Compound	Space group	System	Method	Remark	Result	measured
ordered Mg0.5Zn0.5O	-	(010) slab, film thickness ca. 11 Å, Miller–Bravais indices {10-10} in the underlying hexagonal lattice	HSE06@PBE	-	electron affinity 3.19 eV	-
trigonal Ag2In3	P-3m1	-	DFT-PBE	-	volume 24.0 Å³ per atom	-
monoclinic Cu3AlIn2O6	C2/m	-	DFT-PBEsol	-	mean electron mass 0.54 electron masses	-
monoclinic Ta2W2CN	P2/m	neutral Ta interstitial, 24-atom simulation cell	DFT-PBEsol	-	density of states within about 0.4 eV of the Fermi level 0.474 states/eV per atom	-
rhombohedral VTiCN	R3m	Sn on the Ti site, doped with 14.3% tin	LAK	-	density of states within about 0.4 eV of the Fermi level 0.423 states/eV per atom	-
hexagonal LiPd(11-20) slab	P-6m2	thickness t = 9.6 Å	LDA (VWN)	doubtful	density of states within about 0.2 eV of the Fermi level 0.397 states/eV per atom	-
monoclinic In3Al2GaP3As3	Cm	-	DFT-PBEsol	doubtful	mean electronic relative permittivity 11.30; long-wavelength refractive index (mean over directions) 3.361	-
rock-salt scandium nitride(001) slab	-	thickness t = 13.4 Å	PW91	-	density of states within about 0.2 eV of the Fermi level 0.015 states/eV per atom	-
rhombohedral CoNi	R-3m	-	DFT-PBEsol	-	density of states within about 0.4 eV of the Fermi level 1.157 states/eV per atom; spin polarisation near the Fermi level -68.39 %; largest spin moment on one atom 1.707 μB	CoNi (alloy, Fm-3m): ordered moment = 1.8 μB (for Co, neutron diffuse scattering)
alpha-iron(111) slab	-	thickness t = 4.9 Å	revPBE	-	density of states within about 0.2 eV of the Fermi level 1.246 states/eV per atom; spin polarisation near the Fermi level -20.63 %; largest spin moment on one atom 2.807 μB	-
hexagonal indium monotelluride	P63/mmc	atomically thin sheet, 2-layer stack	PBE+D3(BJ)	-	ionization potential 5.05 eV	-
trigonal Ga2AlBi3	P3m1	neutral Al monovacancy, 24-atom simulation cell	DFT-PBE	-	mean outward shift of the defect site's first shell of neighbours -0.345 Å; largest shift of a host atom 0.428 Å	-
monoclinic HgMg4ZnS4Se2	Cm	-	PW91	doubtful: it includes the strain energy of another functional's geometry	energy of mixing from HgZn5S4Se2 and HgMg5S4Se2 in the Cm structure 9.117 meV/atom	-
L10 MnGa(110) slab	-	thickness t = 9.4 Å	DFT-PBE	doubtful: it includes the strain energy of another functional's geometry	surface energy 1.37 J/m²	-
trigonal ordered HfTa0.5Nb0.5N2	P3m1	neutral Nb monovacancy, 32-atom simulation cell	DFT-PBE	-	mean outward shift of the defect site's first shell of neighbours 0.069 Å; largest shift of a host atom 0.093 Å	-
cubic Li2AuGa	F-43m	-	r2SCAN+D3(BJ)	-	computed band gap 0.00 eV	-
orthorhombic ordered Sn0.25Si0.25Ge0.5(100) slab	Pmn21	10.3 Å layer with hydrogen surface passivation	PBE+D3(BJ)	-	electron affinity 3.55 eV	-
tetragonal GeSc2Te4(100) slab	I-4m2	thickness t = 8.9 Å	HSE03	-	electron affinity 3.96 eV	-
trigonal LaY	P3m1	-	SevenNet-0 (machine-learned potential)	-	energy of formation 0.02 eV per atom	-
La2O2Se	P-3m1	neutral La vacancy, 30-atom cell	DFT (LDA)	doubtful	net spin moment of the cell 0.470 μB; largest spin moment on one atom 0.051 μB	-
Sn2SiGe7	Cm	-	DFT-r2SCAN	-	energy of mixing from SnGe4 and SnSi4 in the C2/m structure 5.269 meV/atom	-
monoclinic ordered In0.5Ga0.5As	Cm	Ge on the Ga site (site 2 of 2), doped with 12.5% germanium	DFT-PBEsol	-	computed gap between filled and empty levels 0.000 eV	-
rock-salt cesium iodide(110) slab	-	thickness t = 5.4 Å	HSE06@PBE	-	computed band gap 4.71 eV	bulk CsI (Pm-3m): band gap = 6.37 eV
NbMoS2Se2	P-6m2	As substituting for Se, 1 in 8	rev-vdW-DF2	doubtful: it includes the strain energy of another functional's geometry	substitution energy 1.51 eV	-